Computed values

When VPtTe4 (vanadium platinum telluride) (#12) is calculated with PBE+D3(BJ), the volume is 24.5 Å³ per atom.
We ran DFT (LDA) on Pd6MnO8 (palladium manganese oxide) (#225) and found that its DOS within ~0.4 eV of EF is 0.625 states/eV per atom, its electron spin polarization in an energy window around EF is -4.84 % and its maximum spin magnetic moment on a single atom is 2.460 μ_B.
When BiVS4 (bismuth vanadium sulfide) (#187) (spin-unpolarized) is calculated with DFT-PBE (remark: doubtful: it includes the strain energy of another functional's geometry), the total energy referenced to the ferromagnetically initialised calculation is 88.76 meV per V atom.
We ran PBE+D4 on InLi2F3 (indium lithium fluoride) (#71) (at 4.5 GPa) and found that its volume is 11.9 Å³ per atom.
We ran DFT-r2SCAN on Ac2ZnSn intermetallic (#225) (under biaxial strain of +1% in the (001) plane, other dimensions fixed) (remark: doubtful: differences from other cells or methods may come from unequal k-meshes, smearings or other settings; without LO-TO splitting) and found that its highest-frequency Γ mode without LO–TO splitting is 107 1/cm.
When ZrTiO4 (alloy, Pbcn) is measured, the band gap is 3.65 eV (diffuse reflectance at room temperature). We ran DFT-HSE06 on ZrTiO4 (P2/c) and found that its theoretical lowest direct bandgap is 4.459 eV.
When TaSiC2 (P3m1) (P3m1 order with 12% unlike pairs) is calculated with RPBE (remark: doubtful: it includes the strain energy of another functional's geometry), the E_f is -0.07 eV per atom.
When ScGaN2 (scandium gallium nitride) (#12) (biaxially strained by +2% in the (001) plane) is calculated with DFT (LDA), the volume is 10.4 Å³ per atom.